{"formula": "C-type dysprosia", "xc": "RPBE", "energy of formation [eV per atom]": -3.40, "experiment": "formation enthalpy = -1865.2 kJ/mol, or -3.8663 eV/atom (cubic, 298 K)"}
{"formula": "monoclinic H4B2O4 (bis-boronic acid)", "sg": "P21/c, no. 14", "xc": "rVV10", "energy of formation [eV per atom]": -1.43, "experiment": "H4B2O4 (phase not stated): formation enthalpy = -335.6 kcal/mol, or -1.455 eV/atom (single crystal, 298 K, reaction calorimetry)"}
{"formula": "skutterudite CeOs4P12", "xc": "r²SCAN+D3", "lattice constant a [Å]": 8.055, "experiment": "a = 8.063 Å (X-ray diffraction)"}
{"formula": "CsSbSe2", "sg": "P21/c", "xc": "rev-vdW-DF2", "energy of formation [eV per atom]": -0.73}
{"formula": "orthorhombic NaO6ScSe2", "sg": "Pnma, no. 62", "xc": "HSEsol", "calculated least direct gap [eV]": 5.42, "experiment": "optical gap = 5.5 eV (298 K, UV-vis diffuse reflectance)"}
{"formula": "cubic GaSe8V4", "xc": "AM05", "lattice constant a [Å]": 10.006, "experiment": "a = 10.135 Å (diffraction)"}
{"formula": "monoclinic BiCdClO2", "sg": "P21/m, no. 11", "xc": "HSE06+D3", "energy of formation [eV per atom]": -1.26}
{"formula": "cubic RbCoF3 (rubidium cobalt fluoride)", "sg": "Pm-3m, no. 221", "xc": "optB86b-vdW", "energy of formation [eV per atom]": -2.31}
{"formula": "tetragonal ErVO4 (erbium orthovanadate)", "sg": "I41/amd, no. 141", "xc": "PBE+D3", "elastic constant C33 [GPa]": 311, "elastic constant C44 [GPa]": 46.7, "elastic constant C66 [GPa]": 19.4, "experiment": "C33 = 313 GPa (Brillouin scattering), C44 = 50.1 GPa (Brillouin scattering), C66 = 17.7 GPa (Brillouin scattering)"}
{"formula": "2H-molybdenum diselenide", "xc": "revPBE+D3", "isotropic shear modulus [GPa]": 52.6, "isotropic Young's modulus [GPa]": 125, "isotropic Poisson's ratio": 0.192, "elastic constant C11 [GPa]": 197, "elastic constant C12 [GPa]": 41.0, "elastic constant C13 [GPa]": 18.0, "experiment": "C11 = 191 GPa (single crystal, micro-Brillouin light scattering), C12 = 49 GPa (single crystal, micro-Brillouin light scattering)"}
{"formula": "CeAl2", "sg": "Fd-3m", "xc": "r²SCANh", "net moment [μB per atom]": 0.43}
{"formula": "filled skutterudite Fe4LaSb12", "xc": "RPBE", "longitudinal speed of sound [km/s]": 4.48, "transverse speed of sound [km/s]": 2.67, "Debye temperature [K]": 306, "experiment": "longitudinal speed of sound = 4.6 km/s (skutterudite, 298 K, 99% dense), transverse speed of sound = 2.71 km/s (skutterudite, 298 K, 99% dense), Debye temperature = 305 K"}